Calculated properties

[hybrid DFT (HSE06)] Ga2 In2 S3 Se3 (space group C2), V_Se^{0} center (site 1 of 2), calculated in a cell of 30 atoms: calculated widest gap near the Fermi level = 0.260 eV
[DFT (r2SCAN)] B2 C1 Rh2 Th1 (space group I4/mmm), N_B center, 1 in every 10 substituted: lattice constant a = 3.855 Å, lattice constant c = 10.22 Å, mean distance from the doped site to its nearest neighbour = 1.347 Å, change in volume per atom = -0.482 %
[MACE-MPA-0 (machine-learned potential)] Ag8As (space group I4/mmm), (100) surface, 17.3 Å film: surface energy = 0.80 J/m2
[hybrid DFT (HSE06)] MgS (space group F-43m): bulk modulus = 59 GPa; vs experiment: MgS (Fm-3m): bulk modulus = 78.9 GPa (powder, high-pressure equation of state)
[EV93] intermetallic WAl3 (space group C2/m): density of states within about 0.4 eV of the Fermi level = 0.178 states/eV per atom
[DFT (r2SCAN)] intermetallic Mn3FeNi12 (space group Cmmm), V_Mn^{0} center (site 1 of 2), calculated in a cell of 32 atoms: mean outward shift of the defect site's first shell of neighbours = -0.048 Å, largest shift of a host atom = 0.054 Å
[hybrid DFT (HSE06)] tungsten molybdenum carbide WMo5C3 (space group Cm), V_Mo^{0} center (site 4 of 5), calculated in a cell of 36 atoms: density of states within about 0.4 eV of the Fermi level = 0.387 states/eV per atom
[DFT (PBEsol)] Br2 Cl4 Cs2 Os1 (space group I4/mmm), Cl_Br^{0} center, calculated in a cell of 36 atoms: density of states within about 0.4 eV of the Fermi level = 0.460 states/eV per atom, spin polarisation near the Fermi level = -85.22 %, net spin moment of the cell = 8 μB, largest spin moment on one atom = 1.310 μB
[BEEF-vdW] intermetallic ZrPdSn (space group P63/mmc), Pd_Sn^{0} center, calculated in a cell of 36 atoms: density of states within about 0.4 eV of the Fermi level = 0.568 states/eV per atom
[DFT (r2SCAN)] intermetallic CrNi2 (space group I4/mmm), (001) facet, d_slab = 16.0 Å: density of states within about 0.2 eV of the Fermi level = 1.159 states/eV per atom
[DFT (PBEsol)] yttrium palladium arsenide YPdAs, thin film exposing the (100) face, thickness: approx. 14 Å, indexing: ordered cell, substitution: Lu for outermost Y: mean distance to the nearest neighbour = 2.648 Å, height between the outermost atoms = 12.87 Å, distance from a replaced site to the nearest atom of the rest of the film = 2.643 Å
[DFT (r2SCAN)] Bi1 F1 S1 (space group P63mc), (11-20) facet, d_slab = 8.1 Å: ionization energy = 5.77 eV